BEEF-vdW run on PtSeTe in P-3m1 finished: volume = 24.3 Å³/atom
HSE06 hybrid DFT run on HgLi2S2 in I4/mmm finished: volume = 20.8 Å³/atom
r2SCAN-L run on AlB2-type titanium diboride, +2.4% isotropic strain within the (10-10) plane finished: volume = 8.9 Å³/atom [measured: unstrained TiB2 (P6/mmm): volume = 8.59 Å³/atom (diffraction)]
PET-OMAD-S+D3(BJ) (machine-learned potential) run on tin carbide (SnC) in P42/mnm finished: volume = 16.4 Å³/atom
r2SCAN meta-GGA run on Fe4MgV in F-43m (remark: doubtful) finished: volume = 13.4 Å³/atom
DFT-LDA run on CGe5Si2 in P3m1 finished: volume = 18.9 Å³/atom
HISS run on Co2IrNi in F222 (remark: doubtful: the cell isn't fully relaxed) finished: volume = 12.8 Å³/atom
r2SCAN meta-GGA run on YWN3 in R3c, -2% uniaxial strain along [11-20] finished: volume = 12.2 Å³/atom
DFT-LDA run on CdI2O2Pb2 in C2/m finished: volume = 24.2 Å³/atom
r2SCAN+SOC run on GePtSrZn2 in I4mm finished: volume = 19.8 Å³/atom
HISS run on AlV2Zn2 in P1 finished: volume = 14.0 Å³/atom
optPBE-vdW run on MgNi2P2 in I4/mmm finished: volume = 13.7 Å³/atom
DFT (PBEsol) run on Pt5Pb in Cmmm finished: volume = 16.2 Å³/atom
r2SCAN meta-GGA run on Ga5AlSb4As2 in P3m1 finished: volume = 27.3 Å³/atom
SevenNet-0 (machine-learned potential) run on InNi6Sc3Zn2 in Immm finished: volume = 14.4 Å³/atom
DFT-LDA run on rocksalt gallium nitride in Fm-3m finished: volume = 9.3 Å³/atom [measured: GaN (P63mc): volume = 11.52 Å³/atom (diffraction)]
HSE06 hybrid DFT run on PtTi2W in Fm-3m finished: volume = 15.3 Å³/atom
SevenNet-l3i5 (machine-learned potential) run on Al2InN2P in Cm finished: volume = 15.3 Å³/atom
AM05+SOC run on LaPtTe in P-6m2 finished: volume = 24.4 Å³/atom
SevenNet-0 (machine-learned potential) run on GeLi2Se3 in Imm2 finished: volume = 24.4 Å³/atom
PET-OMAD-S (machine-learned potential) run on B6Sc2W in P6/mmm finished: volume = 9.1 Å³/atom
r2SCAN meta-GGA run on B2 IrY finished: volume = 19.9 Å³/atom [measured: volume = 19.65 Å³/atom (diffraction)]
r2SCAN meta-GGA run on In2PSb in C2/m finished: volume = 24.4 Å³/atom
r2SCAN meta-GGA run on Li3LaAs2 in P-3m1 finished: volume = 19.2 Å³/atom
vdW-DF2 run on Ba2LaO6Ta in C2/m, -1% isotropic strain within the (001) plane finished: volume = 17.2 Å³/atom
PET-OMat-S (machine-learned potential) run on TiZn2Ga in P4/mmm finished: volume = 15.1 Å³/atom
r2SCAN meta-GGA run on AlGa3N2P2 in Cm finished: volume = 15.2 Å³/atom
optPBE-vdW run on BeCdSeTe in Pmm2 finished: volume = 26.2 Å³/atom
r2SCAN+D3(BJ)-ATM run on Ag5CdSr in I-4m2 finished: volume = 20.5 Å³/atom
optB86b-vdW run on MoV2W in Fm-3m finished: volume = 14.3 Å³/atom
r2SCAN meta-GGA run on Al2B in R-3m finished: volume = 12.6 Å³/atom
r2SCAN meta-GGA run on CaO6SnY2 in R3, +4.5% isotropic strain within the (10-10) plane finished: volume = 14.6 Å³/atom